Crystal, Symmetry, System, measured, Theory, Remark, Result
Sr2Ag2Al, Immm, -, -, PET-OMAD-S (machine-learned potential), -, cell volume per atom 26.2 Å³ per atom
Ti2ZrC3, Immm, -, -, r²SCAN, -, theoretical density 5.526 g cm⁻³; avg. NN distance rNN 2.195 angstrom; unit-cell edge length a 3.158 angstrom; unit cell dimension b 4.484 angstrom; c-axis lattice parameter 9.465 angstrom; average Zr-site bond length (6 nearest neighbors) 2.273 angstrom
ordered Sc0.5Al0.5N, P4/mmm, ε_biax = +1.2% in the (001) plane, -, GGA-PBEsol, -, calculated lowest direct band-gap energy E_dir 0.605 eV
Sn2GeSi7, Imm2, -, -, r²SCAN, doubtful: the gap is so narrow that the bands may be inverted, mh* (harmonic average over directions) 0.171 m₀
InGa2BSb3P, Cm, ε_biax = +1% in the (010) plane, -, GGA-PBEsol, -, cell volume per atom 25.2 Å³ per atom
InGa3N4, P3m1, -, -, GGA-PBEsol, -, cell volume per atom 12.4 Å³ per atom
AlBP2, P-4m2, under uniaxial strain of -1.5% in the [110] direction, -, LDA (VWN), -, calculated electronic band gap 0.43 eV
ordered Mg0.6Zn0.4O, C2/m, ε_biax = +0.75% in the (010) plane, -, r²SCAN, without LO-TO splitting, highest-frequency Γ mode without LO–TO splitting 565 1/cm
cubic perovskite SrFeO3, Pm-3m, +3% biaxial strain in the (110) plane, "unstrained SrFeO3 (Pm-3m): saturation moment per atom 0.7 μB (in a saturating field, 4 K, pulsed-field magnetization along [111])", LDA+SOC, -, magnetic moment per atom 0.69 μ_B/atom
ScInPbCl6, P312, -, -, HSE, without LO-TO splitting, highest-frequency Γ mode without LO–TO splitting 270 1/cm
Ti3Ir2NiAl3, P-62m, ε_biax = +4.5% in the (0001) plane, -, HSE, without LO-TO splitting, highest-frequency Γ mode without LO–TO splitting 328 1/cm
InMgF3, Pm-3m, -, -, GGA-PBEsol, without LO-TO splitting, highest-frequency Γ mode without LO–TO splitting 401 1/cm
LiBaScSb2, I-4m2, -, -, GGA-PBEsol, -, incompressibility 37 GPa
Ag6TeSe6, R-3m, -, -, GGA-PBEsol, -, cell volume per atom 23.4 Å³ per atom
MnS, I-4m2, -, -, LAK, -, magnetic moment per atom 0.00 μ_B/atom
B2NP, P-4m2, at 4 GPa, -, GGA-PBEsol, -, cell volume per atom 8.5 Å³ per atom
Mg3ZnGe2O8, R-3m, -, -, r²SCAN, -, theoretical density 4.834 g cm⁻³; avg. NN distance rNN 1.864 angstrom; unit-cell edge length a 5.865 angstrom; c-axis lattice parameter 14.24 angstrom; average bond length from Mg to its 6 closest atoms 2.068 angstrom; average bond length from Zn to its 6 closest atoms 2.088 angstrom
Fr2LuAgBr6, Fm-3m, -, -, AM05, -, ε∞ (isotropic average) 3.721; orientationally averaged refractive index in the long-wavelength limit 1.929; refractive index difference ne − no 0.000
BaSbO3, R3, -, "BaSbO3 (breathing-distorted cubic perovskite, Fm-3m): smallest direct gap 2.54 eV (powder, 300 K, diffuse reflectance spectroscopy)", HSE, -, calculated electronic band gap 3.42 eV
Ca2Sc3GaTe8, Pm, -, -, DFT-LDA, -, conduction-band effective mass 0.66 m₀
Zn2Cd3In2S8, F222, -, -, r²SCAN, -, conduction-band effective mass 0.18 m₀
In2C3, C2/m, -, -, r²SCAN, without LO-TO splitting, highest-frequency Γ mode without LO–TO splitting 1747 1/cm
GeS2, P2_1, -, GeS2 (I-42d): volume 22.88 Å³/atom (diffraction), r²SCAN+SOC, -, cell volume per atom 25.3 Å³ per atom
ZnNi2In, P4/mmm, -, -, rMS-RPBEl, -, cell volume per atom 13.5 Å³ per atom